| Formula | Space group | Method | Result | experiment |
|---|---|---|---|---|
| TaCl<sub>3</sub> | C2/m, monoclinic | DFT (r2SCAN) | lattice parameter a 6.200 Å; b 9.867 Å; interaxial angle β 105.85 degrees | - |
| scheelite SrWO<sub>4</sub> | - | BLYP | lattice parameter a 5.548 Å; c lattice constant 12.303 Å | a = 5.417, c = 11.951 Å (powder, diffraction) |